DFT results

With r2SCAN, of the electrons alone, at long wavelengths, we obtain for tetragonal HoVO$_4$ in I4$_1$/amd a refractive index of 2.000 and a birefringence of 0.190.
Calculations on rhombohedral uranyl molybdate in R3 with r2SCAN+rVV10 (remark: without LO-TO splitting) yield a top optical phonon of 909 cm-1.
Calculations on rhombohedral Ag$_2$CaCdI$_6$ in R$\bar{3}$ (temperature: 300) with PET-OMAD, anharmonic (SCPH) (on a structure that the potential relaxed and DFT didn't) yield a lowest static frequency in the superlattice at 300 K by SCPH in a learned potential of 15 cm⁻¹, a static frequency of the softest mode that doubles the cell at 300 K by SCPH in a learned potential of 20 cm⁻¹, a static frequency of the lowest optical mode at Γ, if it's polar, at 300 K by SCPH in a learned potential of 30 cm⁻¹, an anharmonicity σ at 300 K by SCPH in a learned potential of 0.46, a vibrational free energy at 300 K by SCPH in a learned potential of -87.5 meV per atom and a temperature from which it is stable by SCPH in a learned potential of 0.0 K.
With DFT (r2SCAN), we obtain for CsSb(CO3)F2 in P-1 a net moment of 0.00 μB/atom.
With the Bethe-Salpeter equation for an X-ray absorption spectrum (on r2SCAN's bands), we obtain for monoclinic (NO$_2$)H$_4$F$_5$ in C2 a cross-section at the first peak of the N K edge by the Bethe-Salpeter equation of 14.814 Mb.
With r2SCAN, at 0 K, by one route, we obtain for orthorhombic K$_3$Cd$_2$F$_7$ in Cmc2$_1$ a spontaneous polarisation of 3.5 μC/cm².
With DFT (r2SCAN), we obtain for cubic perovskite BaNbO3 in Pm-3m a net moment of 0.00 μB/atom.
With r2SCAN+rVV10, averaged at 300 K, we obtain for orthorhombic Sr$_2$Si in Pnma a mean hole mass of 0.70 mₑ.
Calculations on K2NiH6 in Fm-3m with r2SCAN+rVV10 yield a volume of 13.5 Å³/atom.
Calculations on orthorhombic LiB$_6$ in Cmmm with hybrid DFT (HSE06) yield a calculated least direct gap of 2.89 eV.
With DD-r2SCANH, we obtain for rhombohedral Li$_2$CN$_2$ in R$\bar{3}$m a calculated band gap of 6.91 eV.
Calculations on tetragonal MgIn$_2$Te$_4$ in I$\bar{4}$2m with an optimally tuned hybrid (PBE-based, with a spin-orbit correction) yield a calculated excess of the least direct gap over the band gap, by the optimally tuned hybrid of 0.00 eV.
Calculations on orthorhombic LuReSi in Pnma with r2SCAN, from the optical spectrum yield a plasma energy of the free electrons of 2.30 eV.
Calculations on monoclinic NaBiP$_2$S$_6$ in Pc with G0W0 from r2SCAN (with r2SCAN's spin-orbit coupling added) yield a calculated least direct gap by G0W0 with spin-orbit coupling of 2.09 eV and a calculated excess of the least direct gap over the band gap by G0W0 with spin-orbit coupling of 0.00 eV.
Calculations on tetragonal Ba$_2$InO$_3$F in P4/nmm with G0W0 with spin-orbit coupling yield a calculated band gap of 4.32 eV. In experiments on it, the band gap is 4.28 eV (powder, diffuse reflectance).
With hybrid DFT (HSE06), we obtain for defect chalcopyrite HgGa$_2$S$_4$ an energy of formation of -0.67 eV/atom.